Within GGA-PBEsol, a sheet of TiSnS4 is found to have an electronic DOS in a window of about ±0.2 eV centered on the Fermi energy of 0.142 states/eV per atom.
Within SCAN, TaNb3P4 [Pmm2] (-1.2% biaxial strain in the (010) plane) (remark: doubtful: the k-mesh, or the interpolation on it, may be too coarse) is found to have an electronic DOS in a window of about ±0.2 eV centered on the Fermi energy of 0.105 states/eV per atom.
As measured, Fe3Pt (Pm-3m) at ambient pressure has an ordered moment of 2.7 μB (for Fe). L12-ordered Fe3Pt (pressure: 12 GPa) was studied in r2SCAN meta-GGA, where its electronic DOS in a window of about ±0.2 eV centered on the Fermi energy equals 0.946 states/eV per atom, its spin polarization P close to the Fermi level equals -69.88 % and its maximum site-projected spin moment equals 2.960 μB.
PbSrNb2O6 [#123] (constrained to the BaSrNb2O6 lattice) was studied in r2SCAN meta-GGA, where its electronic DOS in a window of about ±0.2 eV centered on the Fermi energy equals 0.312 states/eV per atom.
Within GFN1-xTB (tight binding), CuCl2 [#14] (remark: doubtful: it relaxed to a cell whose proportions differ from the given one's by over 8%) is found to have an electronic DOS in a window of about ±0.2 eV centered on the Fermi energy of 1.071 states/eV per atom.
Within GGA-PBEsol, TaMo [Cmmm] (+0.8% biaxial strain in the (001) plane) is found to have an electronic DOS in a window of about ±0.2 eV centered on the Fermi energy of 0.683 states/eV per atom, a mean magnitude of the group velocity on the Fermi surface of 6.862 10⁵ m/s, a strain-induced change in total energy of 2.196 meV atom⁻¹ and an average in-plane stress (σxx + σyy)/2 (tensile > 0) of 2.518 GPa.
Pb2ZrRuO6 [#123] was studied in GGA-PBEsol, where its electronic DOS in a window of about ±0.2 eV centered on the Fermi energy equals 0.346 states/eV per atom, its spin polarization P close to the Fermi level equals -26.13 % and its maximum site-projected spin moment equals 1.217 μB.
Within GGA-PBE, CsCl-type YRh (pressure: 4 GPa) is found to have an electronic DOS in a window of about ±0.2 eV centered on the Fermi energy of 0.527 states/eV per atom and a mean magnitude of the group velocity on the Fermi surface of 4.908 10⁵ m/s.